Calculated properties

r2SCAN meta-GGA predicts that orthorhombic perovskite lanthanum yttriate (Pna2_1 starting structure) has an atomic volume of 15.3 A^3/atom. DFT (PBEsol) predicts that orthorhombic NbVO₄ in No. 65 (under uniaxial strain of -1.2% in the [100] direction) has an atomic volume of 10.7 A^3/atom. r2SCAN meta-GGA gives LiInO2 in R-3m an atomic volume of 13.5 A^3/atom. r2SCAN meta-GGA gives In2SiGeO7 in Cm an atomic volume of 12.5 A^3/atom. DFT (PBEsol) predicts that Na2SrGeS4 in I-42m (-3% uniaxial strain along [001]) has an atomic volume of 23.2 A^3/atom. When unstrained Na2SrGeS4 (R3c) is measured, the volume is 23.15 Å³/atom (296 K, diffraction). r2SCAN meta-GGA predicts that cubic AuMn in No. 221 (remark: not the ground state) has an atomic volume of 16.5 A^3/atom. optB88-vdW predicts that β-hafnium nitride iodide has an atomic volume of 21.2 A^3/atom. SevenNet-l3i5 (machine-learned potential) predicts that rhombohedral ZrBaS₂ in No. 166 has an atomic volume of 23.6 A^3/atom. MACE-MPA-0 (machine-learned potential) gives YAlO3 in R32 (-1.2% uniaxial strain along [1-100]) an atomic volume of 11.7 A^3/atom. In experiments on unstrained YAlO3 (P63/mmc), the volume is 12.34 Å³/atom (diffraction). SevenNet-l3i5 (machine-learned potential) gives tetragonal ZrHfSr₂O₆ in No. 124 (biaxially strained by +1.5% in the (001) plane) an atomic volume of 14.5 A^3/atom. DFT (PBEsol) gives trigonal ZnMnO₂ in No. 156 (remark: not the ground state) an atomic volume of 12.5 A^3/atom. DFT (PBEsol) predicts that rhombohedral MgPd in No. 166 has an atomic volume of 16.1 A^3/atom. Experimentally, MgPd (Pm-3m) has a volume of 15.19 Å³/atom (diffraction).